Calculated properties

* Zn2Ga2Sn [I4/mmm]: r2SCAN Zn 3d contribution to N(E_F) in states per eV per Zn atom 0.010, Ga 4s contribution to N(E_F) in states per eV per Ga atom 0.071, Ga 4p contribution to N(E_F) in states per eV per Ga atom 0.32, Sn 5s contribution to N(E_F) in states per eV per Sn atom 0.11, Sn 5p contribution to N(E_F) in states per eV per Sn atom 0.34
* Pb3SI3Br [P21/m]: r²SCAN+rVV10 B_0 23 GPa
* CaAu2Si2 [P4/nmm]: r2SCAN average volume per atom 19.0 Å3/atom [lab value: CaAu2Si2 (I4/mmm): volume 18.70 Å³/atom (diffraction)]
* RbLiPuCl6 [P-31c]: r²SCAN+rVV10 shifted to the HSE06 gap lowest photon energy with direct absorption coefficient α_dir ≥ 1 μm⁻¹ 2.94 eV, calculated absorption onset relative to the band gap 0.03 eV, lowest photon energy with direct absorption coefficient α_dir ≥ 10 μm⁻¹ 4.12 eV, direct absorption coefficient at 589 nm 0.00 per μm, photovoltaic efficiency limit of a 0.5 μm film from direct optical transitions 3.7 %
* Cs2Mg3AcF12 [R-3m]: r2SCAN calculated SOC-corrected band gap 0.00 eV
* ZrMoO4 [C2/m]: r²SCAN+U Mo–O nearest-neighbor distance 2.01 Å, Zr–O nearest-neighbor distance 2.10 Å
* MoAl3 [Immm]: r2SCAN Mo 4d electron count per atom (filled states) 5.8, DOS-weighted average of E − E_F over occupied Mo 4d states -2.82 eV, Al 3p electron count per atom (filled states) 2.1, DOS-weighted average of E − E_F over occupied Al 3p states -4.71 eV
* Ba4YPu3O12 [Im-3m]: r2SCAN modulus of the Pu atomic spin moment with SO coupling 3.11 μ_B
* Sc3Ru3Ge2P [P-62m]: r2SCAN heat of formation -0.99 eV per atom
* Ba3In2Sn2 [C2/m]: r2SCAN heat of formation -0.69 eV per atom
* CoMn4O8 [R-3m]: r²SCAN+U average volume per atom 11.6 Å3/atom
* Fe3CoPt6 [P21/m]: r2SCAN ρ × λ (worst axis) 25.1 ×10⁻¹⁶ Ω m², spin polarization P of the electric current 82 %
* Ca3ZnP [Pnma]: r²SCAN+rVV10 magnetization M 0.00 μ_B/atom
* PbNb5Se8 [C2/m]: r2SCAN (remark: metallic, and in good metals electrons carry most of the heat) ratio of bulk to shear moduli (K/G) 2.07, speed of sound (longitudinal) 4.03 km/s, transverse sound velocity 2.19 km/s, Debye velocity 2.44 km/s, Θ_D 263 K, minimum lattice contribution to the thermal conductivity 0.61 W m⁻¹ K⁻¹
* CaTiO(PO4) [C2/c]: r²SCAN+U valence-band separation E_v1 − E_v2 within the VBM spin channel 0.00 eV
* Ba2LaPuO6 [P21/c]: r²SCAN shifted to the HSE06 gap lowest photon energy with direct absorption coefficient α_dir ≥ 1 μm⁻¹ 4.02 eV, calculated absorption onset relative to the band gap 0.78 eV, lowest photon energy with direct absorption coefficient α_dir ≥ 10 μm⁻¹ 5.08 eV, direct absorption coefficient at 589 nm 0.00 per μm, photovoltaic efficiency limit of a 0.5 μm film from direct optical transitions 0.3 %